Computed values

Calculations on Sn substituting for Sb in hexagonal Ca<sub>4</sub>Sb<sub>2</sub>Se (space group P-6m2) (12.5% Sn) with PBEsol yield a total magnetic moment per cell of 0.999 μB and a maximum local spin moment of 0.055 μB.

Calculations on a (11-20) slab of rhombohedral HfNbCN (space group R3m) (9.5 Å film) with r²SCAN (remark: doubtful) yield a DOS within ~0.2 eV of E<sub>F</sub> of 0.260 states/eV per atom.

Calculations on the (010) surface of WNbO4 (space group Cmmm) (14.1 Å film) with PBEsol yield an E<sub>surf</sub> of 1.19 J/m².

Calculations on Ta substituting for Nb in hexagonal LuNbSe<sub>4</sub> (space group P-6m2) (under -1% of biaxial strain in the (0001) plane, 1 in 4) with PBE+D3(BJ) yield a length of lattice vector a of 3.492 angstrom, a c-axis lattice parameter of 13.06 angstrom, an average nearest-neighbor distance at the 6-coordinate dopant site of 2.602 angstrom and a ΔV<sub>atom</sub>/V<sub>atom</sub> of 0.122 %.

With PBE, we obtain for S substituting for Cl in monoclinic BaPCl (space group Cc) (under -3% of biaxial strain in the (001) plane (on the ordered crystal's own axes), 12.5% S) (remark: doubtful) a total magnetic moment per cell of 1 μB.

Calculations on a (100) slab of tetragonal LaSiGeTaO<sub>8</sub> (space group I-4m2) (10.4 Å film) with PBEsol yield an ionization potential of 6.94 eV.

Calculations on rhombohedral ordered GaTe<sub>0.5</sub>Se<sub>0.5</sub> (space group R3m) with HSE06@PBE yield a computed E<sub>g</sub>^dir of 0.750 eV. In the lab, GaTe0.5Se0.5 (alloy, monoclinic, C2/m) shows a band gap of 1.8 eV (nanostructure, photoluminescence).

Calculations on a (010) slab of orthorhombic BeZn<sub>2</sub>S<sub>2</sub>Te (space group Imm2) (3.9 Å film) with PBE+D3(BJ) yield an EA of 2.75 eV.

With PBEsol, we obtain for a (11-20) slab of hexagonal SiC (space group P-6m2) (7.7 Å film) an ionization potential of 5.27 eV. In experiments on SiC (phase not stated), the ionisation energy is 6.46 eV (p-type; sum of electron affinity and band gap).

With RPBE, we obtain for a neutral Sn interstitial in Ge3Sn (space group P3m1) (32-atom cell) a DOS within ~0.4 eV of E<sub>F</sub> of 0.186 states/eV per atom.

With LDA, we obtain for a two-dimensional (2D) nanosheet of hexagonal Sb<sub>2</sub>Ge<sub>3</sub>O<sub>9</sub> (space group P6<sub>3</sub>/m) (2 layers) a computed electronic band gap of 3.46 eV.

Calculations on hexagonal CaMg<sub>2</sub>S<sub>3</sub>O<sub>12</sub> (space group P6<sub>3</sub>/m) with SevenNet-l3i5 (machine-learned potential) yield a volume of 13.0 Å^3/atom.

With PBE+D3(BJ), we obtain for a two-dimensional (2D) nanosheet of rhombohedral Bi<sub>2</sub>Se<sub>3</sub> (2 layers) a computed E<sub>g</sub>^dir of 0.524 eV. As measured, Bi2Se3 (tetradymite-type, 2 quintuple layers, R-3m) has an optical gap of 0.8 eV (few layers, film, 2 layers, optical absorption).

Calculations on a (001) slab of orthorhombic BaGeO<sub>3</sub> (19.3 Å film) with PBE0@PBE yield an ionization potential of 6.86 eV.

Calculations on a two-dimensional (2D) nanosheet of rhombohedral InSbSe<sub>3</sub> (space group R3m) (1 layer) with PBE+D3(BJ) yield a computed electronic band gap of 0.74 eV. Experiment gives bulk InSbSe3 (α, orthorhombic) a band gap of 1.1 eV.

With PBEsol, we obtain for Mn substituting for Li (site 1 of 2) in rhombohedral ordered LiTa<sub>0.5</sub>Nb<sub>0.5</sub>O<sub>3</sub> (space group R3) (1 in 8) a length of lattice vector a of 5.169 angstrom, a c-axis lattice parameter of 13.82 angstrom, an average nearest-neighbor distance at the 6-coordinate dopant site of 2.175 angstrom and a ΔV<sub>atom</sub>/V<sub>atom</sub> of 1.448 %.

With PBEsol, we obtain for Cl substituting for O (next to 2 Ge and 1 Sn) in SnGeO4 (space group Cmmm) (1 in 16) a length of lattice vector a of 6.456 angstrom, a b-axis lattice constant of 6.858 angstrom, a c-axis lattice parameter of 3.139 angstrom, an average nearest-neighbor distance at the 3-coordinate dopant site of 2.420 angstrom and a ΔV<sub>atom</sub>/V<sub>atom</sub> of 7.280 %.

With PBE+D3(BJ), we obtain for monoclinic ordered Sb<sub>2</sub>Se<sub>0.5</sub>S<sub>0.5</sub>Te<sub>2</sub> (space group Pm) a length of lattice vector a of 7.221 angstrom, a b-axis lattice constant of 4.170 angstrom, a c-axis lattice parameter of 10.14 angstrom, a mass density of 6.222 g/cm^3, an average nearest-neighbour interatomic distance of 2.848 angstrom and an interaxial angle β in the conventional cell of 104.3 degrees.

With r²SCAN, we obtain for a (0001) slab of NbSi<sub>2</sub> (about 9 Å thick, with Ta for the outermost Nb) a work function of 4.14 eV.

With r²SCAN+rVV10, we obtain for cubic NbO (space group Pm-3m) a volume of 12.4 Å^3/atom. Measurements on NbO (Pm-3m) find a volume of 12.44 Å³/atom (diffraction).

Calculations on a (110) slab of cubic CrIrCoPb (space group F-43m) (4.5 Å film) with PBE (remark: doubtful: the run may have ended in a false, metastable or unconverged electronic or spin state) yield a DOS within ~0.2 eV of E<sub>F</sub> of 1.429 states/eV per atom, a spin polarization near E<sub>F</sub> of 27.30 % and a maximum local spin moment of 1.692 μB.

With WC, we obtain for a (110) slab of full-Heusler Co<sub>2</sub>FeAl (4.0 Å film) a DOS within ~0.2 eV of E<sub>F</sub> of 1.038 states/eV per atom, a spin polarization near E<sub>F</sub> of -50.08 % and a maximum local spin moment of 2.683 μB.

With PBEsol, we obtain for orthorhombic ordered Al<sub>2</sub>Zr<sub>0.5</sub>Ti<sub>0.5</sub>O<sub>5</sub> (space group Amm2) an ε<sub>∞</sub> (isotropic average) of 3.926 and an orientationally averaged refractive index in the long-wavelength limit of 1.982.

With PET-OMat-S (machine-learned potential), we obtain for a (11-20) slab of rhombohedral ordered Cd<sub>0.2</sub>Hg<sub>0.2</sub>Zn<sub>0.6</sub>S (space group R3m) (5.9 Å film) an E<sub>surf</sub> of 0.30 J/m².